How well do first-principles methods describe LaPd2Sb2 (P4/nmm)?

Lattice constant c
- calculated, r2SCAN: 10.42 Å
- calculated, LDA: 10.25 Å
- calculated, PBEsol: 10.4 Å
- calculated, PBE: 10.56 Å
- expt.: 10.266 Å (CaBe2Ge2 type, polycrystal, x-ray diffraction)

Lattice constant a
- calculated, LDA: 4.614 Å
- calculated, PBE: 4.693 Å
- calculated, PBEsol: 4.627 Å
- calculated, r2SCAN: 4.696 Å
- expt.: 4.568 Å (polycrystal)

Band gap
- calculated, rev-vdW-DF2: 0.00 eV
- calculated, LAK: 0.00 eV
- calculated, AM05: 0.00 eV
- calculated, rVV10: 0.00 eV
- calculated, PW91: 0.00 eV
- calculated, r2SCAN: 0.00 eV
- calculated, PBEsol: 0.00 eV
- calculated, r²SCAN+rVV10: 0.00 eV
- calculated, optB88-vdW: 0.00 eV
- calculated, PBE: 0.00 eV
- calculated, rSCAN: 0.00 eV
- calculated, LDA: 0.00 eV
- expt.: 0 eV (a metal, no gap)